| Crystal | Space group | System | Functional | Remark | Result | lab value |
|---|---|---|---|---|---|---|
| θ-CuGa2 | P4/mmm | - | PW91 | - | average DOS within approximately ±0.2 eV of the Fermi level 0.262 states/eV per atom; average vF 10.65 10⁵ m/s | - |
| SnGe7 | #8 | [010], [100] shear strain component = +6.75% | GGA-PBE | - | mean nearest-neighbor separation 2.510 Å; shortest Ge–neighbor distance in the first coordination shell 2.473 Å; first-shell Ge bond distance (max.) 2.670 Å | - |
| Si5C3 | #6 | [100] axis strained uniaxially by -1% | rev-vdW-DF2 | - | mean atomic volume 13 Å3/atom | - |
| TiSTe | #186 | - | LDA | - | mean atomic volume 22 Å3/atom | - |
| tetragonal perovskite strontium zirconium trioxide | - | under biaxial strain of -2.4% in the (001) plane | GGA-PBEsol | - | mean atomic volume 13 Å3/atom | unstrained SrZrO3 (Pnma): volume = 13.79 Å³/atom (diffraction) |
| V2S5 (vanadium(V) sulfide) | #139 | at a pressure of 1.5 GPa | PET-OMat-S (machine-learned potential) | - | mean atomic volume 29 Å3/atom | - |
| GaAl2N3 | P3m1 | +1% biaxial strain in the (0001) plane | PBE+D3(BJ) | - | mean atomic volume 11 Å3/atom | - |
| Cu2ZnSnS4 | I-4 | +4.5% uniaxial strain along [100] | PET-OMAD-S+D3(BJ) (machine-learned potential) | - | elastic strain energy 5.225 meV per atom; uniaxial tensile stress (negative in compression) 2.135 GPa | - |
| Hf4O7Te | #25 | - | GGA-PBEsol | - | mean atomic volume 14 Å3/atom | - |
| Cu2AgSn2 | P3m1 | - | GGA-PBE | - | mean atomic volume 19 Å3/atom | - |
| WMoO6 | #99 | - | PET-OMAD-S (machine-learned potential) | - | mean atomic volume 14 Å3/atom | - |
| CaCu5 | F-43m | on the lattice of CaAu5 | GGA-PBE | doubtful: the k-mesh, or the interpolation on it, may be too coarse | DOS at EF 0.490 states/eV per atom | - |
| ZrGe3O8 | #13 | P2/c site ordering, fraction of unlike pairs = 50% | GGA-PBEsol | - | calculated bandgap energy 2.5 eV | - |
| Ag2PdBr4 | #123 | - | RPBE | - | hole effective mass (harmonic mean over directions) 1.394 mₑ | - |
| Ruddlesden-Popper distrontium stannate | #139 | under biaxial strain of +1.2% in the (100) plane | HSE06@PBE | - | calculated minimum direct band gap 4.708 eV | unstrained Sr2SnO4 (Cmce): optical gap = 4.6 eV (roughly, at an unstated temperature, by optical absorption) |
| Rb4Pd3Ni3S8 | #5 | +2% (001) biaxial strain, out-of-plane dimension fixed | r2SCAN+rVV10 | - | electron band mass 1.05 mₑ | - |
| ScGaS3 | #156 | at a pressure of 1 GPa | HSEsol | - | calculated minimum direct band gap 2.338 eV | - |
| zincblende SiGe | - | under biaxial strain of +1.6% in the (001) plane | GFN1-xTB (tight binding) | - | mean atomic volume 24 Å3/atom | - |
| Ti8C5 | #166 | - | AM05 | - | average DOS within approximately ±0.4 eV of the Fermi level 0.499 states/eV per atom | - |
| Pb2BiTaO6 | #38 | - | GGA-PBEsol | - | calculated bandgap energy 1.7 eV | - |
| CdHgSe2 | #31 | - | PET-MAD-S 1.6 (machine-learned potential) | - | mean atomic volume 29 Å3/atom | - |
| Ca2SnO4 (dicalcium stannate) | #55 | - | GGA-PBE | - | lowest ω_opt(Γ) (< 0 if imaginary) 100.4 1/cm | - |
| TaTiRu2Co2 | Imm2 | - | PET-OMat-S (machine-learned potential) | - | lowest ω_opt(Γ) (< 0 if imaginary) -80.25 1/cm | - |
| Hg4Zn4S3Te5 | P3m1 | - | GGA-PBEsol | - | lattice parameter a 4.257 Å; cell parameter along the c axis 28.27 Å; density ρ 6.731 g/cm3; mean nearest-neighbor separation 2.557 Å | - |
| B2 RuAl | Pm-3m | -1.2% uniaxial strain along [001] | GGA-PBE | without LO-TO splitting | top zone-centre optical mode 313 1/cm | - |
| fluorite-type platinum dialuminide | #225 | - | r²SCAN | without LO-TO splitting | top zone-centre optical mode 298 1/cm | - |
| Mg3ZnO4 | P4/mmm | -1.2% uniaxial strain along [001] | rigid-ion Morse (force field) | - | mean atomic volume 9 Å3/atom | - |
| WMoSe4 | #187 | under biaxial strain of +1.5% in the (0001) plane | GW (G0W0 from PBE) | - | calculated bandgap energy 1.2 eV | Mo0.5W0.5Se2 (monolayer, P63/mmc): optical gap = 1.65 eV (monolayer, 12 K, photoluminescence) |
| Li3AgC2O6 | #12 | at a pressure of 12 GPa | GGA-PBE | - | lattice parameter a 8.417 Å; unit-cell parameter b 5.125 Å; cell parameter along the c axis 5.540 Å; density ρ 3.827 g/cm3; mean nearest-neighbor separation 1.555 Å; mean distance d_avg of the 6 nearest atoms from the Ag site 2.387 Å | - |
| CaMg2Bi2 | #164 | [1-100] axis strained uniaxially by +1% | PET-OMat-S (machine-learned potential) | - | lowest ω_opt(Γ) (< 0 if imaginary) 51.85 1/cm | - |
| Ge2Sb2Te5 (GST225) | #8 | [010] axis strained uniaxially by +1.2% | GGA-PBEsol | - | mean atomic volume 30 Å3/atom | - |
| In3GaSe4 | P3m1 | - | PBEsol+D3(BJ) | doubtful: the gap is so narrow that the bands may be inverted | electron band mass 0.06 mₑ | - |